When LaLu3N4 (Pm-3m) is calculated with optB88-vdW (remark: doubtful: it includes the strain energy of another functional's geometry), the ΔEf is -1.85 eV atom⁻¹.
We ran rev-vdW-DF2 on BP (#187) and found that its cell volume per atom is 15.9 Å³/atom. Measurements on BP (F-43m) find a volume of 11.68 Å³/atom (diffraction).
We ran DFT-PBE on Ni2CaSi2(100) surface (#139) (4.0 Å film) and found that its computed band-gap energy is 0.00 eV.
When TiO2(001) surface (#62) (9.1 Å film) is calculated with MACE-MPA-0 (machine-learned potential), the γ_surf is 0.84 J m⁻². As measured, TiO2 (rutile, P42/mnm) has a mean surface energy of 2.2 J/m² (calorimetry).
When CuSrBaO3 (#12) is calculated with DFT-PBE (remark: without LO-TO splitting), the highest-frequency Γ mode without LO–TO splitting is 483 cm⁻¹.
We ran DFT-r2SCAN on ordered W0.5Mo0.5S2 (#59) and found that its computed band-gap energy is 0.90 eV. Experimentally, W0.5Mo0.5S2 (alloy, P63/mmc) has a band gap of 1.4 eV (photoluminescence at ambient conditions).
When Ge2SbGaSe5 (P3m1) is calculated with MACE-MPA-0 (machine-learned potential) (remark: doubtful: it includes the strain energy of another functional's geometry), the ΔEf is -0.28 eV atom⁻¹.
When an ultrathin sheet of Zr2Hf2Se3STe4 is calculated with DFT-PBE, the electron work function is 4.89 eV.